Simulation summary

Compound, Symmetry, Case, Method, Remark, Result, measured
Nb4VN5, P-6m2, -, PBEsol, -, volume 10.2 Å³ per atom, -
BaAl2TiO6, R32, -, PBE, -, computed band gap 1.62 eV, -
MoSeTe, Pmmn, -, SevenNet-0 (machine-learned potential), doubtful: it includes the strain energy of another functional's geometry, formation energy -0.53 eV per atom, -
GaIn₃N₄, P3m1, -, PBEsol, -, density 6.747 g/cm³; mean distance to the nearest neighbour 2.072 Å; lattice constant a 3.448 Å; lattice constant c 11.24 Å; shortest distance from Ga to another atom 1.929 Å, -
ClNa, P6₃/mmc, from an initial WZ structure, PBE+D2, -, static dielectric constant 3.8, ClNa (Fm-3m): static permittivity = 5.89
FeIr₆Pt, P4/mmm, -, PBE, -, volume 14.3 Å³ per atom, -
rock-salt InN, Fm-3m, +1.5% biaxial strain in the (001) plane, MACE-MPA-0 (machine-learned potential), -, volume 13.2 Å³ per atom, unstrained InN (P63mc): volume = 15.39 Å³/atom (diffraction)
Mn₂NiZn, P4/mmm, under uniaxial strain of +1% in the [100] direction, PBEsol, -, "density of states within about 0.2 eV of the Fermi level 0.726 states/eV per atom; mean Fermi velocity 3.264 10⁵ m/s; spin polarisation near the Fermi level -44.58 %; largest spin moment on one atom 3.332 μB; energy relative to the unstrained cell 0.104 meV/atom; uniaxial stress, positive in tension 0.294 GPa", -
L10 FeNi, P4/mmm, pressurized to 20 GPa, PBE, -, lattice constant a 2.437 Å; lattice constant c 3.504 Å; density 9.136 g/cm³; mean distance to the nearest neighbour 2.437 Å; shortest distance from Fe to its first shell of neighbours 2.437 Å; longest distance from Fe to its first shell of neighbours 2.458 Å, "FeNi (tetrataenite, P4/mmm) at ambient pressure: a = 2.533, c = 3.582 Å (X-ray diffraction), density = 8.275 g/cm³ (calculated from cell)"
NbSe₅Ta, P1, -, PBEsol, doubtful: the gap is so narrow that the bands may be crossed or inverted, computed band gap 0.08 eV, -
CoCu₂In, P4mm, -, PET-OMat-S (machine-learned potential), -, elastic constant C44 66.70 GPa; Poisson's ratio (Hill average) 0.389, -
ferroelectric orthorhombic HfO₂, -, under uniaxial strain of -1.6% in the [010] direction, PBEsol, -, longest distance from O to its first shell of neighbours 2.218 Å; mean transverse strain 0.455 %, -
wolframite-type MgO₄W, -, -, PBEsol, -, lowest optical phonon at the zone centre (negative if imaginary) 100.7 cm⁻¹; mean electronic relative permittivity 4.429; long-wavelength refractive index (mean over directions) 2.104, "refractive index = 2.016 (at 1064 nm, middle principal value, prisms)"
Ga4Al2P5As, Cm, -2% biaxial strain in the (001) plane, PBEsol, -, volume 20.1 Å³ per atom, -
CoFe₃, P4/mmm, -, EAM (force field), -, volume 11.5 Å³ per atom, -
O₃Y₂, Pbcn, lattice fixed to that of In₂O₃, HSE06@PBE, -, computed smallest direct gap 6.321 eV, unstrained O3Y2 (Ia-3): band gap = 5.5 eV
W2Ta, I4/mmm, -, rSCAN, -, formation energy -0.12 eV per atom, -
Cu₃In, P3̄m1, -, r²SCAN+rVV10, doubtful, density of states within about 0.2 eV of the Fermi level 0.292 states/eV per atom, -
Hf₂LaNaO₆, P4/mmm, pressurized to 9 GPa, PBE, -, change in volume -4.720 %, -
PdPtSn₈, C222, under uniaxial strain of +3% in the [100] direction, PBE, doubtful, density of states within about 0.2 eV of the Fermi level 0.435 states/eV per atom; energy relative to the unstrained cell 5.447 meV/atom, -
HfO₄Si, P2, -, HSE06@PBE, -, computed smallest direct gap 6.441 eV, -
2H-CuInO2, P63/mmc, +0.8% biaxial strain in the (11-20) plane, PET-MAD-S 1.6+D3(BJ) (machine-learned potential), without LO-TO splitting, highest zone-center phonon 707 cm⁻¹, "unstrained CuInO2 (3-layer polytype, R-3m): highest zone-centre phonon = 678 cm⁻¹ (powder, Raman)"
CdPb₂Se₃, P3̄m1, -, PBE, without LO-TO splitting, highest zone-center phonon 147 cm⁻¹, -
Co2NiCu, R3m, -, AM05, -, magnetic moment 0.90 μB per atom, -
Mn, Fmmm, -, PBEsol, -, density of states within about 0.4 eV of the Fermi level 1.688 states/eV per atom; largest spin moment on one atom 1.404 μB, "Mn (α, I-43m): ordered moment = 1.9 μB (for Mn, site I, low temperature)"
Cd4SnGeSi2N8, P1, -, PET-OMAD-S (machine-learned potential), -, bulk modulus 155 GPa, -
Ge₅Si, Imm2, -, SevenNet-0 (machine-learned potential), -, lowest optical phonon at the zone centre (negative if imaginary) 70.16 cm⁻¹, -
Fe4CoPtNi4, Pm, -, EAM (force field), -, shear modulus (Hill average) 52.84 GPa; Young's modulus (Hill average) 142.5 GPa; Poisson's ratio (Hill average) 0.349; longitudinal speed of sound in a polycrystal 4.682 km/s; transverse speed of sound in a polycrystal 2.256 km/s; elastic Debye temperature 335.6 K, -
Sn2BiTaO6, P4/mmm, -, MACE-MPA-0 (machine-learned potential), -, volume 15.4 Å³ per atom, -
InGa4AlAs6, R3, -, HSE06@PBE, -, computed smallest direct gap 1.066 eV, -
α-Al, -, pressurized to 9 GPa, SevenNet-l3i5 (machine-learned potential), -, volume 15.0 Å³ per atom, Al (Fm-3m) at ambient pressure: volume = 16.60 Å³/atom (diffraction)
In3GaAs4, R3m, -, PBE+D3(BJ), doubtful: it includes the strain energy of another functional's geometry, formation energy -0.18 eV per atom, -